Computed values

Task: estimate the BEEF-vdW result for Sc6Sn2O [P-3m1].
Answer: atomic volume 20.0 Å^3/atom

Q: What does CHGNet 0.3.0 (machine-learned potential) give for ordered LaZnAl0.75In0.25 [Pm] (uniaxially strained by -1.5% along [100])?
A: The energy difference ΔE with respect to the unstrained lattice is 0.315 meV atom⁻¹ and the σ_uniaxial (tensile > 0) is -0.281 GPa.

Q: What does SevenNet-0 (machine-learned potential) give for Mn2IrRu2PtAl2 [P-4m2]?
A: The ΔHf is -0.58 eV atom⁻¹.

Task: estimate the DFT (LDA) result for Hf2V3N5 [P-6m2].
Answer: electronic density of states near the Fermi level (within about 0.2 eV) 0.391 states/eV per atom

Task: estimate the DFT (LDA) result for PbSn2ZnS4 [P2/m].
Answer: electronic density of states near the Fermi level (within about 0.2 eV) 0.083 states/eV per atom

Q: What does DFT-r2SCAN give for NpZn3 [Pm-3m] (remark: not the ground state)?
A: The net spin moment is 0.00 μB/atom.

Q: What does MACE-MPA-0 (machine-learned potential) give for WCo3 [P4/mmm]?
A: The ΔHf is 0.09 eV atom⁻¹.

Q: What does r2SCAN+D3(BJ) give for ordered InTe0.5Se0.5 [P3m1]?
A: The ΔHf is -0.54 eV atom⁻¹.

Task: estimate the rSCAN result for AlGeP [P3m1].
Answer: ΔHf -0.45 eV atom⁻¹

Q: What does DFT-r2SCAN give for BaLuP2O8 [P-3m1]?
A: The electronic density of states near the Fermi level (within about 0.4 eV) is 0.780 states/eV per atom.

Task: estimate the DFT-PBEsol result for HfW2VO8 [C222].
Answer: atomic volume 11.1 Å^3/atom

Task: estimate the rev-vdW-DF2 result for BaNiPdP4 [I-4m2] (uniaxial ε_[100] = -1.5%, ε⊥ = 0).
Answer: electronic density of states near the Fermi level (within about 0.2 eV) 0.359 states/eV per atom

Task: estimate the B3PW91 result for CdGa4Se7 [C2/c].
Answer: computed band-gap energy 1.28 eV

Task: estimate the PBE0 result for ordered Sn0.75Si0.25SSe [P2/m] (ε_biax = -0.75% in the (100) plane).
Answer: computed minimum vertical band gap 2.452 eV

Task: estimate the rVV10 result for C6H8O4 [P1] (at 4 GPa) (remark: doubtful).
Answer: harmonic average of the effective mass of holes over crystal directions 4.174 m₀

Q: What does DFT (LDA) give for Co7Ir [P4/mmm] (remark: doubtful: it includes the strain energy of another functional's geometry)?
A: The ΔHf is 0.18 eV atom⁻¹.

Q: What does DFT-r2SCAN give for Ga5ScN6 [Pmm2]?
A: The ρ is 5.541 g/cc, the mean nearest-neighbour distance is 1.962 Å, the lattice parameter a is 3.229 Å, the cell length b is 9.747 Å, the unit-cell edge length c is 4.548 Å and the average distance from the Sc site to its 4 nearest neighbors is 2.075 Å.

Task: estimate the DFT (LDA) result for Cl [Cmce] (remark: doubtful: it relaxed to a cell whose proportions differ from the given one's by over 8%).
Answer: atomic volume 21.8 Å^3/atom
Experiment gives Cl (Cmce) a volume of 29.12 Å³/atom (160 K, diffraction).

Q: What does DFT-r2SCAN give for WPd12 [Im-3] (remark: without LO-TO splitting)?
A: The highest phonon wavenumber at q = 0 (without LO–TO splitting) is 226 cm-1.

Task: estimate the PET-MAD-S 1.6 (machine-learned potential) result for CuPt-ordered InGaAs2 [R3m].
Answer: atomic volume 25.7 Å^3/atom

Q: What does BEEF-vdW give for CoNi3Cu4 [Cmm2]?
A: The atomic volume is 11.6 Å^3/atom.

Q: What does SCAN+rVV10 give for C10H6As4O4 [Fmmm]?
A: The atomic volume is 14.1 Å^3/atom.

Task: estimate the DFT-r2SCAN result for ordered Cs0.5Rb0.25K0.25CdP [C2/m] (under biaxial strain of +2% in the (010) plane, other dimensions fixed).
Answer: mean nearest-neighbour distance 2.971 Å, minimum distance from Cd to its nearest neighbors 2.573 Å and maximum distance from Cd to its first-shell neighbors 2.598 Å

Q: What does HSE06+D3 give for LaFCl2 [R3m] (+1.5% uniaxial strain along [1-100], other dimensions held) (remark: doubtful: two programs disagree under rev-vdW-DF2)?
A: The computed band-gap energy is 5.97 eV.